Computed values

We ran SevenNet-0 (machine-learned potential) on a neutral As-on-S antisite (site 2 of 2) in Y8As3PS4 [R-3m] (32-atom cell, from the pure elements) and found that its defect formation energy is 1.1 eV.

When Cd$_{2}$Hg$_{8}$Se$_{3}$STe$_{6}$ [Pm, No. 6] is calculated with PET-MAD-S 1.6 (machine-learned potential), the incompressibility is 41 GPa.

We ran TM on Nb substituting for V in VAu3 [Pmmn] (1 in 8) (remark: doubtful: it includes the strain energy of another functional's geometry) and found that its substitution energy E$_{sub}$ is -0.3 eV.

We ran PET-OMAD-S (machine-learned potential) on Ti$_{2}$GaGe$_{3}$ [Amm2, No. 38] and found that its incompressibility is 113 GPa.

We ran r2SCAN meta-GGA on Y$_{4}$SeS$_{3}$Te$_{2}$ [C2, No. 5] and found that its formation energy per atom is -2.2 eV per atom.

When a sheet of MnAlTe4 [P2/m] (1 layer) is calculated with optB88-vdW, the net magnetic moment μ is 0.5 μB/atom.

We ran DFT (PBEsol) on Fe$_{5}$Co$_{2}$ [R-3m, No. 166] and found that its a-axis lattice constant is 3.965 Å, its cell length c is 16.99 Å, its density is 8.550 g/cm^3, its average nearest-neighbor distance is 2.420 Å and its shortest interatomic contact is 2.417 Å.

When Si6C [R3m] is calculated with AM05, the electronic DOS in a window of about ±0.4 eV centered on the Fermi energy is 0.097 states/eV per atom.

When In$_{3}$Ga$_{3}$SSe$_{5}$ [Cm, No. 8] is calculated with SevenNet-l3i5+D3(BJ) (machine-learned potential), the formation energy per atom is -0.5 eV per atom.

We ran DFT (PBEsol) on the $\mathrm{Ti_{Ir}}^{0}$ defect in ScTiIrNi [F-43m, No. 216] (relative to the pure elements, supercell of 32 atoms) and found that its defect formation energy is 2.5 eV.

When the $\mathrm{N_{i}}^{0}$ defect in HfPt$_{6}$Ga [P4/mmm, No. 123] (supercell of 32 atoms) is calculated with r2SCAN meta-GGA, the electronic DOS in a window of about ±0.4 eV centered on the Fermi energy is 0.404 states/eV per atom.

We ran r²SCAN+SOC on the $\mathrm{W_{Nb}}$ defect in NbAu [Cmme, No. 67] (site fraction 1/16) (remark: doubtful: it includes the strain energy of another functional's geometry) and found that its substitution energy E$_{sub}$ is 0.8 eV.

When the $\mathrm{Ru_{La}}^{0}$ defect in La$_{2}$Ru$_{3}$Ni [R-3m, No. 166] (supercell of 24 atoms) is calculated with HSEsol, the electronic DOS in a window of about ±0.4 eV centered on the Fermi energy is 0.626 states/eV per atom.

When the $\mathrm{Nb_{W}}$ defect in Ra$_{2}$ScWO$_{6}$ [Fm-3m, No. 225] (site fraction 1/4) is calculated with DFT (PBEsol), the electronic DOS in a window of about ±0.4 eV centered on the Fermi energy is 0.237 states/eV per atom.

We ran DFT (PBEsol) on a (110) slab of MgZr$_{2}$Ti [P4/mmm, No. 123] (d$_{slab}$ = 6.4 Å) and found that its workfunction is 3.7 eV.

When the $\mathrm{Cr_{Fe}}$ defect in hexagonal iron monogermanide (site fraction 1/18) is calculated with DFT (PBEsol) (remark: doubtful), the net magnetic moment of the simulation cell (spin only) is 23.71 μ_B.

When a (100) slab of Ti$_{2}$Te$_{3}$ [C2/m, No. 12] (d$_{slab}$ = 18.0 Å) is calculated with HISS, the IP is 4.8 eV.

When the $\mathrm{Si_{Ga}}$ defect in InGaS$_{3}$ [P6$_{1}$, No. 169] (site fraction 1/6) is calculated with HSE06 hybrid DFT, the calculated widest gap in the density of states around E$_{F}$ is 2.551 eV and the calculated energy of the lowest unoccupied state relative to the highest occupied state is 0.000 eV. Experiment gives undoped InGaS3 (P61) a band gap of 2.73 eV (imaging spectroscopic ellipsometry).

When wurtzite indium(III) phosphide [P6$_{3}$mc, No. 186] is calculated with HSE06 hybrid DFT, the calculated widest gap in the density of states around E$_{F}$ is 1.442 eV and the calculated energy of the lowest unoccupied state relative to the highest occupied state is 1.442 eV. In the lab, InP (P63mc) shows a band gap of 1.42 eV (nanostructure, 300 K, photoluminescence).

We ran r2SCAN meta-GGA on the $\mathrm{In_{Ga}}$ defect (site 2 of 2) in TiAl3-type HfGa$_{3}$ (site fraction 1/27) and found that its a-axis lattice constant is 3.869 Å, its cell length c is 9.078 Å, its mean distance between the dopant and its 12 nearest neighbours is 2.949 Å and its per-atom volume change ΔV/V$_{0}$ is 1.186 %.

When Mo$_{4}$Se$_{3}$Te$_{5}$ [Pm, No. 6] is calculated with r²SCAN+rVV10, the formation energy per atom is -0.4 eV per atom.

When the (10-10) surface of Rb2CdSnCl6 [R-3] (6.6 Å film) is calculated with rVV10, the surface formation energy is 0.3 J/m².

When a (100) slab of Ca$_{6}$GaAl [I4/mmm, No. 139] (d$_{slab}$ = 13.1 Å) is calculated with DFT (PBEsol) (remark: doubtful), the electronic DOS in a window of about ±0.2 eV centered on the Fermi energy is 0.901 states/eV per atom.

We ran DFT-LDA on a (110) slab of W$_{3}$Cr [Fm-3m, No. 225] (d$_{slab}$ = 4.4 Å) (remark: doubtful) and found that its electronic DOS in a window of about ±0.2 eV centered on the Fermi energy is 1.032 states/eV per atom.